Within PET-OMAD-S (machine-learned potential), TaVO5 [P21/m] (-2% biaxial strain in the (100) plane) is found to have a volume per atom of 12.5 Å^3/atom. In the lab, unstrained TaVO5 (Pnma) shows a volume of 16.19 Å³/atom (diffraction).
Ni4Ti3 [R-3] was studied in LDA, where its N(E) within ~0.4 eV of E_F equals 0.902 states/eV per atom.
Within PBE, AlCdCaSi2 [P3m1] is found to have a formation energy from the elements of -0.12 eV/atom.
Pt2SeTe3 [P-1] was studied in WC (remark: doubtful: it includes the strain energy of another functional's geometry), where its energy relative to the ordered Cm structure equals 1.530 meV per atom.
SnZn2GeO6 [R3] (biaxial ε_∥ = -3%, (10-10) plane) was studied in PBE, where its calculated E_g^dir equals 1.451 eV.
GaScY6N8 [P2/m] (biaxial ε_∥ = +1.2%, (001) plane) was studied in PET-OMAD-S (machine-learned potential), where its volume per atom equals 13.5 Å^3/atom.
Within PET-OMat-S+D3(BJ) (machine-learned potential), Ga2In2P3Sb [Amm2] (atomic ordering with Amm2 symmetry) is found to have a volume per atom of 24.9 Å^3/atom.
Within PBEsol, BaSn2PAs [P4mm] is found to have a N(E) within ~0.2 eV of E_F of 0.504 states/eV per atom.
La3ScO6 [R-3] was studied in WC (remark: doubtful: it includes the strain energy of another functional's geometry), where its formation energy from the elements equals -3.49 eV/atom.
Ge2BiSb3Te8 [Pm] was studied in r2SCAN, where its formation energy from the elements equals 0.03 eV/atom.
Within PET-OMat-S (machine-learned potential), Hf4CN2 [I-4m2] (under uniaxial strain of -2.25% in the [110] direction) is found to have a total energy per atom referenced to zero strain of 7.360 meV per atom and a uniaxial stress (tension positive) of -7.857 GPa.
Within PBE+U, Cr2Ba3Si4O14 [C2] is found to have a net magnetic moment μ of 0.26 μ_B/atom.
Within r2SCAN, CaRb2H4 [I4/mmm] is found to have a volume per atom of 21.2 Å^3/atom. In experiments on CaRb2H4 (I4/mmm), the volume is 21.57 Å³/atom (diffraction).
Ga4InAs5 [Imm2] was studied in PBE, where its mass density equals 5.128 g/cm³, its mean NN distance equals 2.506 Å, its unit-cell parameter a equals 4.127 Å, its cell length b equals 20.65 Å, its cell length c equals 5.837 Å and its avg. NN distance at the As site (4 neighbors) equals 2.530 Å.
Within PBE, Sn2Cu3Ni3 [R-3m] is found to have a unit-cell parameter a of 4.248 Å, a cell length c of 21.08 Å, a mass density of 9.133 g/cm³, a mean NN distance of 2.588 Å, a minimum distance from Sn to its nearest neighbors of 2.581 Å and a maximum first-shell bond length around tin of 3.054 Å.
A freestanding sheet of Mo3WS8 (+4.5% uniaxial strain along the shortest lattice vector, other dimensions fixed) was studied in r2SCAN, where its calculated band gap E_g equals 1.21 eV.